DFT results

1. MgNiH3 (Pm-3m): GGA-PBEsol volume 7 Å³/atom
2. Ta2MoZnGa (Pmc21): r2SCAN meta-GGA volume 16 Å³/atom
3. Mo3 Ta1 (No. 129): EAM (force field) volume 16 Å³/atom
4. Hf1 In3 Sc2 (No. 123): GGA-PBEsol volume 21 Å³/atom
5. GaAl3InBP6 (Cm): PET-MAD-S 1.6+D3(BJ) (machine-learned potential) volume 19 Å³/atom
6. Al1 Ga1 Li1 Ti1 (No. 25): MACE-MPA-0 (machine-learned potential) volume 15 Å³/atom
7. Cd2 Hg1 Pb1 Se4 (No. 121): SOGGA volume 31 Å³/atom
8. Cl6 K2 Li1 Sc1 (No. 87): GGA-PBEsol volume 24 Å³/atom
9. Al1 Cr1 La6 O2 (No. 225): MS0 volume 25 Å³/atom
10. Co2Pt7 (Fmmm): MACE-MPA-0 (machine-learned potential) volume 15 Å³/atom
11. zinc silicate (No. 148): r2SCAN meta-GGA volume 12 Å³/atom; vs observed: volume 12.42 Å³/atom (diffraction)
12. Cl7 I1 Mo2 O2 (No. 1): rev-vdW-DF2 volume 24 Å³/atom
13. Ge2 Hf10 Sn4 Ti1 Zr1 (No. 44): GGA-PBEsol volume 20 Å³/atom
14. Co1 Ga2 Ir1 (No. 123): r2SCAN+rVV10 volume 13 Å³/atom
15. HfTi2S3Se3 (Cm): BEEF-vdW volume 24 Å³/atom
16. GaAl4N5 (I4/m): r2SCAN+D4 volume 8 Å³/atom
17. Ba2Mn2AlIn5 (I4/mmm): HSE06 hybrid DFT (remark: not the ground state; doubtful) volume 28 Å³/atom
18. F5 K1 Mn1 Rb1 (No. 47): CHGNet 0.3.0 (machine-learned potential) volume 19 Å³/atom
19. Ca1 Sn1 Zn1 (No. 62): MACE-MPA-0 (machine-learned potential) volume 24 Å³/atom; vs observed: Ca1 Sn1 Zn1 (P63mc): volume 23.86 Å³/atom (diffraction)
20. H6 Mg2 Sr1 (No. 162): GGA-PBEsol volume 13 Å³/atom
21. SnGeSeTe (R3m): r2SCAN meta-GGA volume 28 Å³/atom
22. C1 Cr3 Ga1 (No. 63): GGA-PBEsol volume 11 Å³/atom
23. VO2 (C2/m): HISS volume 10 Å³/atom; vs observed: VO2 (P21/c): volume 9.84 Å³/atom (diffraction)
24. Co2Cu2Al (R-3m): MACE-MPA-0 (machine-learned potential) volume 12 Å³/atom